NiCoCr<sub>2</sub> (Pmmm, #47) by DFT (r2SCAN) → imaginary dielectric function ε<sub>2</sub> (interband only) at 3 eV 25, imaginary dielectric function ε<sub>2</sub> (interband only) at 5 eV 6.8
Nb<sub>3</sub>BrCl<sub>7</sub> (Cm, #8) by r2SCAN+rVV10 → in-plane electron effective mass 4.8 m_0, electron effective mass m<sub>n</sub>* (density of states) 3.6 m_0, 300 K effective density of conduction-band states N<sub>C</sub> 1.7e+20 cm^-3, gap to the next-higher conduction band in the same spin channel 0.90 eV, energy separation to the opposite-spin conduction band minimum 0.35 eV, hole eff. mass 2.9 m_0
C<sub>6</sub>H<sub>7</sub>Br<sub>2</sub>NO (P2<sub>1</sub>/c, #14) by r2SCAN+rVV10 → average volume per atom 12.1 Å³/atom; vs observed: volume 12.66 Å³/atom (120 K, diffraction)
PtFe<sub>4</sub>Mo (F-43m, #216) by DFT (r2SCAN) → shear modulus G 100 GPa, Young modulus 256 GPa, Poisson's coefficient ν 0.28, density 11.1 g cm⁻³, modulus of hydrostatic compression 194 GPa, elastic anisotropy (universal index) 0.44